Computed values

Task: estimate the r2SCAN+rVV10 result for tetragonal ZnAl₂GeAs₄ (I4̄, no. 82).
Answer: bulk modulus B0 75 GPa

Task: estimate the LDA result for WNiP (P-62m).
Answer: bulk modulus B0 294 GPa

Q: What does r2SCAN give for cubic MnCo (Pm3̄m, no. 221)?
A: The bulk modulus B0 is 206 GPa.

Q: What does r2SCAN give for trigonal Ca₂MgGeS₄ (P3m1, no. 156)?
A: The bulk modulus B0 is 57 GPa.

Q: What does r2SCAN+rVV10 give for monoclinic In₂Ga₄SeS₅ (Cc, no. 9)?
A: The bulk modulus B0 is 33 GPa.

Task: estimate the r2SCAN result for hexagonal Zr₂Pb (P6₃/mmc, no. 194).
Answer: bulk modulus B0 106 GPa

Task: estimate the r2SCAN result for orthorhombic Ti₂V₂Mo₆ZnGe₃C₈ (Aem2, no. 39).
Answer: bulk modulus B0 239 GPa

Q: What does r2SCAN give for tetragonal Pb₄HfTi₃O₁₂ (I4mm, no. 107)?
A: The bulk modulus B0 is 87 GPa.

Q: What does r2SCAN give for Gd2S3-type scandium sesquioxide?
A: The bulk modulus B0 is 182 GPa.
In the lab, Sc2O3 (Ia-3) shows a bulk modulus of 189 GPa (powder, equation of state).

Q: What does r2SCAN+U give for monoclinic Li₂NiO₃ (C2/c, no. 15)?
A: The bulk modulus B0 is 134 GPa.

Task: estimate the r2SCAN result for Pd5Ge3 (C2/c).
Answer: bulk modulus B0 147 GPa

Q: What does LDA give for tetragonal Y₂PdAu₃ (P4mm, no. 99)?
A: The bulk modulus B0 is 128 GPa.